{"formula": "Ru3Ni", "sg": "P4/mmm, No. 123", "xc": "LDA", "calculated Eg [eV]": 0.0}
{"formula": "WMoS3Se", "case": "2D sheet, in-plane uniaxial ε = +1%, ⊥ shortest lattice translation", "xc": "revTPSS", "calculated Eg [eV]": 1.6}
{"formula": "HfAlNbN3", "sg": "P-3m1, No. 164", "case": "P-3m1 chemical order, 0% hetero-pairs", "xc": "HSE06", "calculated Eg [eV]": 0.0}
{"formula": "Ba4Ta2O9", "sg": "P63/m, No. 176", "xc": "LC-ωPBE", "calculated Eg [eV]": 11.0}
{"formula": "Sb2O2Se", "sg": "Immm, No. 71", "xc": "HSE06", "remark": "doubtful", "calculated Eg [eV]": 0.2}
{"formula": "In2Ga5As7", "sg": "R3m, No. 160", "xc": "HSE06", "calculated Eg [eV]": 0.7}
{"formula": "Zr3O", "sg": "P6322, No. 182", "case": "+3% biaxial strain parallel to (11-20)", "xc": "HSE06", "calculated Eg [eV]": 0.0}
{"formula": "Pb4SnSe3Te2", "sg": "R3m, No. 160", "case": "+0.75% biaxial strain parallel to (11-20)", "xc": "PBEsol", "remark": "doubtful: the gap is so narrow that the bands may be crossed or inverted", "calculated Eg [eV]": 0.1}
{"formula": "CoIrPt4Al8", "sg": "C2/m, No. 12", "case": "-1.6% biaxial strain parallel to (010)", "xc": "PBEsol", "calculated Eg [eV]": 0.0}
{"formula": "TaNb3Ni8Cu4", "sg": "Fmm2, No. 42", "xc": "r²SCAN", "calculated Eg [eV]": 0.0}
{"formula": "Nb2SnSe6", "sg": "C2/m, No. 12", "xc": "HSE12s+SOC", "calculated Eg [eV]": 0.0}
{"formula": "Ag7In", "sg": "Pmmm, No. 47", "xc": "r²SCAN", "calculated Eg [eV]": 0.0}
{"formula": "K4F3Br", "sg": "Pmmm, No. 47", "xc": "HSE06", "calculated Eg [eV]": 5.8}
{"formula": "CaCoSb2", "sg": "P4/nmm", "case": "at 4 GPa", "xc": "PBEsol", "calculated Eg [eV]": 0.0}
{"formula": "RuRh8", "sg": "I4/mmm, No. 139", "case": "+2% biaxial strain parallel to (001)", "xc": "MS2", "calculated Eg [eV]": 0.0}
{"formula": "Ca2PbO4", "sg": "I4/mmm", "case": "on the lattice of Ca2ZrO4", "xc": "evGW0@r2SCAN", "calculated Eg [eV]": 3.2, "experiment": "Ca2PbO4 (Pbam): optical gap 2.94 eV (from a Tauc plot, at an unstated temperature, by diffuse reflectance, on a powder)"}